{"compound": "Cs₂RbBiF₆", "space_group": "Fm3̄m, No. 225", "method": "PBEsol", "computed energy band gap [eV]": 4.7}
{"compound": "rutile-type NiF₂", "system": "under biaxial strain of +1.6% in the (001) plane", "measured": "unstrained NiF2 (P42/mnm): band gap = 9.0 eV", "method": "PBEsol+U", "computed energy band gap [eV]": 4.6}
{"compound": "TaTe₂", "system": "freestanding sheet", "method": "MS2", "computed energy band gap [eV]": 0.0}
{"compound": "ordered Ba₀.₅Ca₀.₅TiO₃", "space_group": "Fm3̄m, No. 225", "method": "HSE06", "computed energy band gap [eV]": 3.3}
{"compound": "GaAl2Sb3", "space_group": "Imm2", "system": "+2% uniaxial strain along [010]", "method": "PBE", "computed energy band gap [eV]": 0.6}
{"compound": "CdCl2-type CoCl₂", "system": "+1.6% strain along [112̄0], no Poisson relaxation", "measured": "unstrained CoCl2 (R-3m): optical gap = 3.35 eV (single crystal, charge-transfer absorption edge)", "method": "B3LYP", "computed energy band gap [eV]": 4.0}
{"compound": "LuHfNbAl", "space_group": "Pmm2, No. 25", "method": "PBEsol", "computed energy band gap [eV]": 0.0}
{"compound": "PbCd5S2Se4", "space_group": "Cm", "method": "HSE06@PBE", "computed energy band gap [eV]": 1.4}
{"compound": "Pt₃TeSe₅", "space_group": "P3m1, No. 156", "system": "under biaxial strain of +4.5% in the (0001) plane", "method": "PBE", "computed energy band gap [eV]": 0.0}
{"compound": "ordered MgS₀.₂₅Se₀.₂₅Te₀.₅", "space_group": "R3m, No. 160", "method": "PBEsol", "computed energy band gap [eV]": 1.5}
{"compound": "InSbSe₃", "space_group": "R3m, No. 160", "measured": "InSbSe3 (α, orthorhombic): band gap = 1.1 eV", "method": "LDA", "computed energy band gap [eV]": 0.0}
{"compound": "Mo₄PtNi₃", "space_group": "P4/mmm, No. 123", "method": "r²SCAN", "computed energy band gap [eV]": 0.0}
{"compound": "HfW₂Ge₃Si₃", "space_group": "I4mm, No. 107", "system": "lattice parameters set to VW₂Ge₃Si₃ values", "method": "PBEsol", "computed energy band gap [eV]": 0.0}
{"compound": "beta-MgCl2", "space_group": "P-3m1", "system": "+1.5% biaxial strain in the (0001) plane", "measured": "unstrained MgCl2 (R-3m): band gap = 7.5 eV (estimated from Cl K X-ray emission and absorption spectra)", "method": "HSE06@PBE", "computed energy band gap [eV]": 6.7}
{"compound": "Cd₃BeS₃Se", "space_group": "R3m, No. 160", "method": "PBEsol", "computed energy band gap [eV]": 1.5}
{"compound": "CaCdSnH₂", "space_group": "P3m1, No. 156", "system": "lattice parameters set to SrCdSnH₂ values", "method": "HSEsol", "computed energy band gap [eV]": 0.0}
{"compound": "K₂TiCl₆", "space_group": "Fm3̄m, No. 225", "method": "SCAN", "computed energy band gap [eV]": 2.3}
{"compound": "bayerite H₃AlO₃", "space_group": "P2₁/c, No. 14", "system": "under biaxial strain of -1% in the (100) plane", "method": "PBE0@PBE", "computed energy band gap [eV]": 8.3}
{"compound": "BiSb₃S₂Te₄", "space_group": "R3m, No. 160", "system": "under biaxial strain of +2.4% in the (001) plane", "method": "HSE06", "remark": "doubtful: the gap is so narrow that the bands may be crossed or inverted", "computed energy band gap [eV]": 0.1}
{"compound": "HfGeSi₂O₈", "space_group": "I4̄m2, No. 119", "system": "lattice parameters set to HfZrSi₂O₈ values", "method": "PBEsol", "computed energy band gap [eV]": 1.1}
{"compound": "Hf₂TiS₆", "system": "freestanding sheet, under an in-plane biaxial strain of -0.5%", "method": "vdW-DF", "computed energy band gap [eV]": 0.6}
{"compound": "TaNbP2", "space_group": "Imm2", "method": "PBEsol", "computed energy band gap [eV]": 0.0}
{"compound": "WRu₃O₈", "space_group": "C2/m, No. 12", "system": "-4.5% (010) biaxial strain, out-of-plane dimension fixed", "method": "PBEsol", "computed energy band gap [eV]": 0.0}
{"compound": "ZrNbO4", "space_group": "P4/mmm", "system": "+2.4% uniaxial strain along [001]", "method": "PBE", "computed energy band gap [eV]": 0.0}